Simulation summary

| compound | space group | case | expt. | method | volume [Å^3/atom] |
|---|---|---|---|---|---|
| Mo3WN4 | P-6m2, hexagonal | +0.8% uniaxial strain along [11-20] | - | HSE06 hybrid DFT | 10.0 |
| YInSSe | R3m, rhombohedral | - | - | DFT (PBEsol) | 26.1 |
| BaSr2CaTe4 | P2/m, monoclinic | -0.5% biaxial strain in the (100) plane | - | rev-vdW-DF2 | 37.2 |
| Ga6N2P2SbAs | P1, triclinic | - | - | HSE12s | 18.3 |
| MnAu5 | Cmmm, orthorhombic | - | - | HSE03 | 17.4 |
| Hf3ZrO | Pm-3m, cubic | - | - | r2SCAN meta-GGA | 18.3 |
| 1T-TaTe2 | P-3m1, trigonal | - | TaTe2 (C2/m): volume = 26.32 Å³/atom (diffraction) | r²SCAN+D3(BJ) | 27.2 |
| BaSbO3 | R-3 | - | - | r²SCAN+rVV10 | 15.1 |